* HfSiC2 (space group R3m, no. 160): MACE-MPA-0 (machine-learned potential) atomic volume 13.5 Å³ per atom
* L21 AlNi2Hf: GGA-PBEsol atomic volume 13.6 Å³ per atom
* hcp Re (space group P63/mmc, no. 194), +1.5% (10-10) biaxial strain: GGA-PBE atomic volume 15.2 Å³ per atom [measured: unstrained Re (P63/mmc): volume 14.71 Å³/atom (diffraction)]
* metacinnabar (HgS): WC atomic volume 26.0 Å³ per atom [measured: volume 25.05 Å³/atom (diffraction)]
* NaCl-type SnP: PBE+rVV10L atomic volume 21.6 Å³ per atom
* antifluorite Na2Se, -0.5% (111) biaxial strain: RPBE atomic volume 28.3 Å³ per atom [measured: unstrained Na2Se (Fm-3m): volume 26.31 Å³/atom (diffraction)]
* SnPdMgLi (space group F-43m, no. 216): LDA atomic volume 16.0 Å³ per atom [measured: volume 16.54 Å³/atom (diffraction)]
* MgZnO2 (space group R-3m), +1.6% uniaxial strain along [1-100]: LDA atomic volume 9.3 Å³ per atom
* marcasite-type RuP2 (space group Pnnm, no. 58): r²SCAN atomic volume 14.6 Å³ per atom [measured: volume 14.42 Å³/atom (diffraction)]
* Li2AuGa (space group F-43m): optB88-vdW atomic volume 15.2 Å³ per atom [measured: volume 14.81 Å³/atom (diffraction)]
* delafossite AgInO2 (space group R-3m): GGA-PBEsol atomic volume 14.6 Å³ per atom [measured: volume 14.63 Å³/atom (diffraction)]
* AlB2N3 (space group I-4m2, no. 119), -1.6% (001) biaxial strain: GGA-PBEsol atomic volume 7.1 Å³ per atom
* rutile-type SiO2: revPBE atomic volume 8.2 Å³ per atom [measured: volume 7.76 Å³/atom (diffraction)]
* WGeSi (space group P4/nmm, no. 129): r²SCAN atomic volume 14.2 Å³ per atom
* ordered AlSb0.25P0.75 (space group P-43m, no. 215): PBE+D3(BJ) atomic volume 22.3 Å³ per atom
* ordered AlP0.5As0.5 (space group P3m1, no. 156): GFN1-xTB (tight binding) atomic volume 21.4 Å³ per atom